Q: What does r²SCAN+rVV10 give for ordered In0.5Ga0.5Sb [P3m1]?
A: The volume is 31.5 Å^3/atom.

Task: estimate the DFT-PBE result for TiSiC2 [P3m1] (-2% [0001] uniaxial strain).
Answer: volume 11.7 Å^3/atom

Q: What does SevenNet-0 (machine-learned potential) give for ZnPbTe2 [I4/mcm] (under 2 GPa)?
A: The volume is 28.1 Å^3/atom.

Task: estimate the PET-OMat-S (machine-learned potential) result for SnMgO3 [Pnma].
Answer: volume 11.4 Å^3/atom

Q: What does PET-OMAD-S (machine-learned potential) give for InAlPAs [P3m1]?
A: The volume is 24.1 Å^3/atom.

Q: What does MACE-MPA-0 (machine-learned potential) give for Zn2As2O7 [C2/m]?
A: The volume is 12.5 Å^3/atom.
Experiment gives Zn2As2O7 (C2/c) a volume of 12.13 Å³/atom (240 K, diffraction).

Task: estimate the DFT (LDA) result for ferroelectric LiTaO3 [R3c] (-1% uniaxial strain along [11-20]).
Answer: volume 10.1 Å^3/atom
In the lab, unstrained LiTaO3 (R3c) shows a volume of 10.56 Å³/atom (diffraction).

Q: What does DFT (r2SCAN) give for WNb4C5 [R-3m]?
A: The volume is 11.2 Å^3/atom.

Q: What does PET-OMat-S (machine-learned potential) give for Sc2Se3 [Pnma] (+1% biaxial strain in the (100) plane)?
A: The volume is 21.7 Å^3/atom.

Task: estimate the PET-OMat-S (machine-learned potential) result for Co3PtGeSi3 [R3] (+0.75% biaxial strain in the (11-20) plane).
Answer: volume 12.3 Å^3/atom

Q: What does MACE-MPA-0 (machine-learned potential) give for Zn4Cd3MgO8 [P3m1] (+2% equibiaxial strain in (0001))?
A: The volume is 14.3 Å^3/atom.

Q: What does GFN1-xTB (tight binding) give for h-BN (-0.8% [11-20] uniaxial strain)?
A: The volume is 9.1 Å^3/atom.
Experimentally, unstrained BN (P63/mmc) has a volume of 9.04 Å³/atom (diffraction).